Simulation summary

Hf2Nb3N5 [R-3m, rhombohedral] by PET-MAD-S 1.6 (machine-learned potential) -> compression modulus 231 GPa
LiAlCo4Se8 [F-43m, cubic] by DFT (PBEsol) -> compression modulus 84 GPa
cadmium sulfide (CdS) [Fm-3m, cubic], lattice fixed to that of MnS by PET-OMat-S (machine-learned potential) -> compression modulus 249 GPa [experiment: unstrained CdS (hexagonal, P63mc): bulk modulus = 59 GPa (293 K, polycrystal average from single-crystal data)]
niobium nitride (NbN) [I41md, tetragonal] by MACE-MPA-0+D3(BJ) (machine-learned potential) -> compression modulus 399 GPa [experiment: NbN (hexagonal epsilon-NbN, P63/mmc): bulk modulus = 373.3 GPa (ceramic, 300 K, ultrasonic interferometry)]
Sc2PbSnO6 [R3, rhombohedral] by MACE-MPA-0 (machine-learned potential) -> compression modulus 138 GPa
Ti3V3GeSi2 [P-62m, hexagonal] by PET-OMat-S (machine-learned potential) -> compression modulus 156 GPa
fcc cobalt by DFT (PBEsol) -> compression modulus 241 GPa [experiment: bulk modulus = 182 GPa (300 K)]
Al3PAs2 [I-4m2] by MACE-MPA-0 (machine-learned potential) -> compression modulus 88 GPa
Li7Mg [P-6m2, hexagonal] by MACE-MPA-0 (machine-learned potential) -> compression modulus 17 GPa
2H-silicon carbide [P63mc, hexagonal] by PET-OMat-S (machine-learned potential) -> compression modulus 209 GPa [experiment: SiC (3C, F-43m): bulk modulus = 227 GPa (Raman)]
NbW3Si8 [C2/m, monoclinic] by MACE-MPA-0 (machine-learned potential) -> compression modulus 274 GPa
PtCdPb [Imma, orthorhombic] by PET-OMat-S (machine-learned potential) -> compression modulus 66 GPa
In4Ga3P2As5 [R3m] by MACE-MPA-0 (machine-learned potential) -> compression modulus 55 GPa
LiCdPtSn [F-43m, cubic] by r2SCAN meta-GGA -> compression modulus 96 GPa
GaP [I4mm], at 1.5 GPa by rVV10 -> compression modulus 79 GPa [experiment: GaP (F-43m) at ambient pressure: bulk modulus = 89.3 GPa]
Ga2AlSb3 [Imm2, orthorhombic] by DFT (PBEsol) -> compression modulus 53 GPa
Nb3C2 [Pnma, orthorhombic] by MACE-MPA-0 (machine-learned potential) -> compression modulus 249 GPa
MnPtNi6 [P4/mmm, tetragonal] by MACE-MPA-0 (machine-learned potential) -> compression modulus 196 GPa
AlBNP [P3m1], at 5 GPa by PET-OMAD-S+D3(BJ) (machine-learned potential) -> compression modulus 192 GPa
Ga2AlP3 [I-4m2, tetragonal] by MACE-MPA-0 (machine-learned potential) -> compression modulus 85 GPa
ordered Hg0.5Zn0.5S [P3m1, trigonal] by Stillinger-Weber (force field) -> compression modulus 86 GPa
YLuF6 [P2/m, monoclinic] by DFT (PBEsol) -> compression modulus 89 GPa
La2Au2MgSn [P3m1, trigonal] by PET-OMat-S (machine-learned potential) -> compression modulus 56 GPa
TiMoN2 [P63/mmc, hexagonal] by SevenNet-l3i5 (machine-learned potential) -> compression modulus 253 GPa